Simulation summary

Formula	Symmetry	System	Method	Cell volume per atom [Å3/atom]	experiment
SiC	R-3m	-	GFN1-xTB (tight binding)	12	SiC (R3m): volume 10.33 Å³/atom (diffraction)
Hf$_{3}$Zr$_{3}$Al$_{6}$C$_{10}$	#156	P = 10 GPa	DFT (r2SCAN)	11	-
Ag3Sb	Pmmn	-	DFT-PBE	20	volume 19.03 Å³/atom (diffraction)
GaAlAsSb	#160	P = 2 GPa	PET-MAD-S 1.6 (machine-learned potential)	25	-
MnS (manganese(II) sulfide)	#36	[001] axis strained uniaxially by -1%	DFT-PBEsol	19	unstrained MnS (F-43m): volume 21.95 Å³/atom (diffraction)
Sr$_{2}$HfTiO$_{6}$	#38	under biaxial strain of +3% in the (100) plane	DFT-PBE	14	-
PtSeTe	P3m1	at 1.5 GPa	r2SCAN+rVV10	22	-
ordered Sn$_{0.5}$Ge$_{0.5}$Te	#123	-	MACE-MPA-0 (machine-learned potential)	30	-
ordered Ba$_{0.5}$Sr$_{0.5}$F$_{2}$	#74	-	DFT-PBE	19	-
YRu$_{2}$P$_{2}$	#139	[001] axis strained uniaxially by -2%	DFT-PBE	16	-
Ti2Pd3	Cmcm	-	DFT-PBE	16	volume 15.33 Å³/atom (diffraction)
ZrSi$_{5}$Ge$_{6}$	#156	-	PET-OMat-S (machine-learned potential)	23	-